LDA gives Cr3MoO12 [Pmm2] (remark: doubtful: it includes the strain energy of another functional's geometry) a ΔHf of -2.00 eV/atom. r2SCAN predicts that pyrite-type iridium disulphide (remark: doubtful: it includes the strain energy of another functional's geometry) has a relative energy vs. the Pnma polymorph of 119.0 meV atom⁻¹. HSE06 gives strontium titanium trioxide [P4mm, no. 99] a computed energy band gap of 3.25 eV. Experimentally, SrTiO3 (Pm-3m) has a band gap of 3.2 eV (298 K). LDA predicts that Ru2Co4InAl [R-3m, no. 166] has a magnetic moment of 0.96 Bohr magnetons per atom. PBE gives SnNbO3 [Pm-3m, no. 221] an atomic volume of 13.5 Å^3/atom. RPBE gives SrFeCO2 [P4/mmm, no. 123] (+0.75% strain applied along the [001] axis) a DOS within ~0.2 eV of EF of 0.350 states/eV per atom, a spin polarisation near the Fermi level of -2.47 %, a largest on-site spin moment of 2.313 μ_B, a strain energy of 0.552 meV atom⁻¹ and a σ (uniaxial, tension positive) of 2.118 GPa. HSE06 predicts that w-BN [P63mc] has a computed energy band gap of 6.64 eV. Experimentally, BN (hexagonal, P63/mmc) has a band gap of 5.9 eV. rigid-ion Morse (force field) predicts that MgZn3O4 [P3m1, no. 156] (biaxial ε∥ = -1.2%, (11-20) plane) has an atomic volume of 11.6 Å^3/atom. PBE+D3(BJ) gives beta-bismuth(I) iodide (initialized in form 1 of C2/m) an a-axis lattice constant of 14.56 Å, a b-axis lattice constant of 4.372 Å, a unit-cell edge length c of 10.48 Å, a ρ of 7.074 g/cm3, a mean distance to the closest neighbouring atom of 3.089 Å and a cell angle beta (conventional cell) of 109.0 °. In experiments on BiI (C2/m), a = 14.251, b = 4.43, c = 19.976 Å (single crystal, 300 K, single-crystal X-ray diffraction, on the paper's own axes). PBEsol predicts that barium titanium trisulfide [P63/mmc, no. 194] has a DOS within ~0.2 eV of EF of 0.255 states/eV per atom. SCAN predicts that VRe3 [Cmmm, no. 65] has a DOS within ~0.2 eV of EF of 0.801 states/eV per atom and a mean Fermi speed of 5.846 10⁵ m/s. MACE-MPA-0 (machine-learned potential) predicts that NbTa3O8 [P4/mmm, no. 123] has an elastic stiffness coefficient c44 of 31.73 GPa.